Simulation summary

- W₄TiSi₃C₈ (#156): PET-MAD-S 1.6 (machine-learned potential) lowest q = 0 optical phonon frequency ν_opt (minus sign if imaginary) 41.72 cm⁻¹
- VBiSe₄ (#52): r2SCAN (remark: doubtful: it includes the strain energy of another functional's geometry) formation enthalpy -0.36 eV/atom
- Heusler NbCo2Al (Fm-3m), -1.5% uniaxial strain along [001], other dimensions held: PBEsol net magnetization 0.49 μ_B/atom; vs observed: unstrained NbCo2Al (Fm-3m): saturation moment per atom = 0.3375 μB
- SnLaO₂Br (#107): MACE-MPA-0 (machine-learned potential) V/N 20.9 Å^3/atom
- CoLaSb (#109): r2SCAN density 7.458 g/cm³, mean nearest-neighbor separation 2.738 Å, unit-cell parameter a 4.374 Å, lattice parameter c 14.88 Å, average Sb-site bond length (3 nearest neighbors) 2.503 Å
- AlAg₃CuTi (#38): r2SCAN DOS near EF (about ±0.2 eV) 0.351 states/eV per atom
- Se₇O₆F₃₀ (#148): rVV10 V/N 12.8 Å^3/atom
- Pd₇Rh₂ (#69): r2SCAN (remark: doubtful) Voigt–Reuss–Hill shear modulus 78.49 GPa, E_VRH 207.2 GPa, Hill-averaged Poisson ratio 0.320, speed of sound (longitudinal, polycrystalline) 5.007 km s⁻¹, aggregate shear-wave velocity VS 2.576 km s⁻¹, elastic Debye temperature θD 349.6 K
- MgLaPS (#166): r2SCAN lowest q = 0 optical phonon frequency ν_opt (minus sign if imaginary) 69.93 cm⁻¹
- ordered Li₀.₅Na₀.₅AlSe₂ (#25): LDA (remark: doubtful: it includes the strain energy of another functional's geometry) relative energy vs. I4̄2m ordering -1.246 meV per atom
- Al₄Pt₃CoNb₄ (#6), uniaxial strain ∥ [010]: -1.6%: r2SCAN unit-cell parameter a 6.627 Å, unit cell dimension b 3.708 Å, lattice parameter c 7.530 Å, density 10.08 g/cm³, mean nearest-neighbor separation 2.509 Å, shortest Pt–neighbor distance in the first coordination shell 2.406 Å
- Co₂BaGe (#194): PBEsol formation enthalpy -0.17 eV/atom
- Ba3GeS4 (P4/mmm): PBEsol V/N 29.3 Å^3/atom
- ordered CdS₀.₂Se₀.₂Te₀.₆ (#160), R3m ordering, 29% unlike pairs: PBEsol total energy minus that of the R3m configuration in which 14% of pairs are unlike 1.067 meV per atom
- ordered Cd₀.₂₅Zn₀.₇₅O (#166): LDA (VWN) (remark: doubtful) hole effective mass (harmonic mean over directions) 0.759 m0
- AlNi₄Nd₂Si₃ (#115): PBEsol+SOC DOS near EF (about ±0.2 eV) 1.628 states/eV per atom, max. atomic spin moment ms 2.887 μ_B, highest atom-resolved orbital moment mL in absolute value 2.150 μ_B